formula	symmetry	system	theory	remark	result	experiment
B2CLa	R-3m	-	DFT-r2SCAN	-	bulk modulus B 142 GPa	-
Cd2HgTe3	Cc	start: r²SCAN	GW (G0W0 from r2SCAN)	-	calculated band gap 1.1 eV	-
N4Sr4U	C2/m	-	r2SCAN+rVV10	-	cell volume per atom 20 Å³ per atom	-
ε-Hf3N2	-	(01-15) surface plane	DFT-r2SCAN	on (01−15), next to Hf	energy barrier for N2 dissociation from the molecularly adsorbed state (r²SCAN) 0.44 eV; adsorption energy ΔE_ads of N2 dissociated into neighboring fragments, calculated with r2SCAN -6.59 eV	-
ordered FeGa0.25Al0.75	P4/mmm	-	DFT-r2SCAN	-	modulus of rigidity 80 GPa; Young modulus 201 GPa	-
Pd6Si	C2/c	spin-unpolarized	DFT-r2SCAN	-	formation energy per atom -0.3 eV per atom	-
Cu2GeTe4Zn	I-4	-	r2SCAN+rVV10	-	theoretical density 6.01 g/cc; energy above the convex hull of competing phases 10 meV per atom; cohesive energy Ec 3.19 eV per atom	Cu2GeTe4Zn (stannite, I-42m): density = 6.067 g/cm³ (300 K, X-ray)
FeNb2Se10Ta	Pm	-	r2SCAN+rVV10	-	E_exfol 22.87 meV/Å²	-
AlCuS4Zn2	I-42m	(0 0 1) surface plane	r2SCAN+rVV10	-	surface energy per unit area 0.9 J m⁻²	-
Hf2Ni2Pd	I4/mmm	-	DFT-r2SCAN	-	modulus of rigidity 56 GPa; Young modulus 152 GPa	-
PtTl2	I4/mcm	-	r2SCAN+rVV10	-	cell volume per atom 22 Å³ per atom	volume = 21.58 Å³/atom (diffraction)
Cr23C6-type B6Ni23	-	-	DFT-r2SCAN	-	modulus of rigidity 97 GPa; Young modulus 256 GPa	-